compound  symmetry  case  functional  remark  result  measured
ZrNbTi$_2$Si$_4$  Pmm2  -  PET-OMat-S (machine-learned potential)  -  average volume per atom 16.1 Å³ per atom  -
Eu$_2$Os$_3$Tl$_{10}$  P4/mbm  -  PBE+U  -  cell length a 10.42 Å; length of lattice vector c 6.784 Å  -
LuCuPF  R3m  -  DFT (PBE)  -  theoretical smallest direct gap 0.543 eV  -
ordered In$_{0.75}$Ga$_{0.25}$Te  I422  (001) plane strained biaxially by +3%  r2SCAN meta-GGA  -  theoretical smallest direct gap 0.486 eV  -
MnSbSe$_2$I  C2/m  +4.5% biaxial strain in (001), no Poisson relaxation  DFT (PBE)  -  mean distance to the closest neighbouring atom 2.699 Å; minimum distance from Se to its nearest neighbors 2.612 Å; longest Se bond length in the first coordination shell 2.921 Å  -
AgInSn  Amm2  -  DFT (PBEsol)  doubtful  near-Fermi-level density of states (DOS, window half-width ≈ 0.2 eV) 0.356 states/eV per atom  -
rock-salt lead monoselenide  -  +1.6% biaxial strain in (001), no Poisson relaxation  r2SCAN meta-GGA  -  hole conductivity effective mass (directional harmonic mean) 0.151 m0; energy difference ΔE with respect to the unstrained lattice 6.141 meV/atom; average in-plane stress (σ$_{xx}$ + σ$_{yy}$)/2 (tensile > 0) 2.034 GPa  unstrained PbSe (halite, Fm-3m): hole mass = 0.34 m_e
HfTaNbC$_3$  I4mm  -  DFT (PBEsol)  -  heat of formation -0.79 eV/atom  -
ordered Sn$_{0.5}$Si$_{0.5}$O$_2$  Cmmm  (001) plane strained biaxially by -1%  SCAN  -  hole conductivity effective mass (directional harmonic mean) 1.379 m0  -
BaSrZr$_2$O$_6$  Pmm2  -  DFT (PBEsol)  -  cell length a 4.152 Å; unit cell dimension b 8.298 Å; length of lattice vector c 4.173 Å; crystal density 5.814 g/cm³; mean distance to the closest neighbouring atom 2.206 Å; minimum distance from O to its nearest neighbors 2.038 Å  -
S (elemental sulfur)  Pbam  -1% [001] uniaxial strain  PBE+D3(BJ)  -  length of lattice vector c 2.501 Å; crystal density 2.603 g/cm³; mean distance to the closest neighbouring atom 2.007 Å; minimum distance from S to its nearest neighbors 2.007 Å; longest S bond length in the first coordination shell 2.007 Å; mean ε$_{trans}$ 0.087 %  unstrained S (rhombic α, Fddd): density = 2.07 g/cm³ (293 K)
AlB2-type titanium diboride  P6/mmm  -  MACE-MPA-0 (machine-learned potential)  -  min. optical phonon freq. at Γ (imag. as negative) 439.1 1/cm  -
BaPbHf$_2$O$_6$  P4/mmm  -  MACE-MPA-0 (machine-learned potential)  -  average volume per atom 14.6 Å³ per atom  -
cubic lead hafnium oxide  Pm-3m  relaxed from Pmmm  DFT (PBE)  -  theoretical VBM–CBM gap 2.39 eV  PbHfO3 (perovskite, Pbam): band gap = 3.4 eV (optical measurement)
ZnSiO$_3$ (zinc metasilicate)  Ibam  (001) plane strained biaxially by +3%  DFT (PBEsol)  -  longest O bond length in the first coordination shell 1.648 Å; relative change in the (001) interplanar spacing -2.366 %  -
Be2ZnCd3SSe5  P3m1  -  DFT (PBE)  -  elastic stiffness c13 35.37 GPa; elastic stiffness c33 122.6 GPa; elastic stiffness c44 17.69 GPa; isotropic Poisson ratio (VRH) 0.327; aggregate compressional wave velocity V$_P$ 4.045 km s⁻¹; aggregate shear-wave velocity V$_S$ 2.053 km s⁻¹  -
WSSe  P3m1  +0.75% uniaxial strain along [11-20]  PET-MAD-S 1.6+D3(BJ) (machine-learned potential)  -  average volume per atom 19.4 Å³ per atom  -
ordered In$_{0.25}$Al$_{0.75}$N  P3m1  at a pressure of 15 GPa  DFT (PBEsol)  -  m$_e$* 0.31 m0  -
magnesium aluminium oxide spinel  -  -  MACE-MPA-0 (machine-learned potential)  -  average volume per atom 9.7 Å³ per atom  volume = 9.45 Å³/atom (diffraction)
AlB$_3$N$_4$  Pmm2  -  PBE0@PBE  -  theoretical smallest direct gap 4.991 eV  -
YAlN$_2$  I4$_1$/amd  -  PET-OMat-S+D3(BJ) (machine-learned potential)  -  average volume per atom 11.7 Å³ per atom  -
Cs2FCl  P4/mbm  -  vdW-DF-C09  without LO-TO splitting  maximum zone-center phonon frequency (no LO-TO splitting) 236 1/cm  -
Sr2AlTaO6  R-3  -  DFT (PBEsol)  -  static relative permittivity 24.8  Sr2AlTaO6 (Fm-3m): static permittivity = 12
WMo$_3$S$_3$Te$_5$  Pm  (001) plane strained biaxially by +1.6%  DFT (PBEsol)  -  m$_e$* 0.60 m0  -
AgCu5Sn2  Pm  -0.75% uniaxial strain along [100]  PET-OMAD-S (machine-learned potential)  -  average volume per atom 14.5 Å³ per atom  -
Ru$_3$NiCuAl$_3$  Amm2  -  DFT (PBEsol)  -  average volume per atom 12.8 Å³ per atom  -
CsLuSn$_2$O$_6$  Amm2  at a pressure of 1.5 GPa  r2SCAN meta-GGA  -  cell length a 8.107 Å; unit cell dimension b 5.752 Å; length of lattice vector c 5.867 Å; crystal density 7.785 g/cm³; mean distance to the closest neighbouring atom 2.143 Å  -
alpha-sodium aluminum dioxide  R-3m  +1% [1-100] uniaxial strain  r2SCAN meta-GGA  -  average volume per atom 9.4 Å³ per atom  -
HfZr$_2$VO$_8$  P-4m2  -  DFT (PBEsol)  -  net magnetization 0.08 μ_B/atom  -
Co21Ga2B6  Fm-3m  -  DFT (PBE)  -  average volume per atom 9.8 Å³ per atom  -
h-BN  P63/mmc  -2% uniaxial strain along [11-20]  DFT (PBE)  -  m$_e$* 0.53 m0  -
ZnSn$_2$O$_5$  Cmcm  -  LAK  -  m$_e$* 0.25 m0  -